First-principles data

Compound; Symmetry; experiment; Theory; Incompressibility [GPa]
β-scandium oxide hydroxide; -; ScO(OH) (Pnma): bulk modulus 101 GPa (powder, in situ X-ray diffraction to 4.12 GPa); r2SCAN+rVV10; 136
Mn₄OF₆; #137; -; r2SCAN+U; 110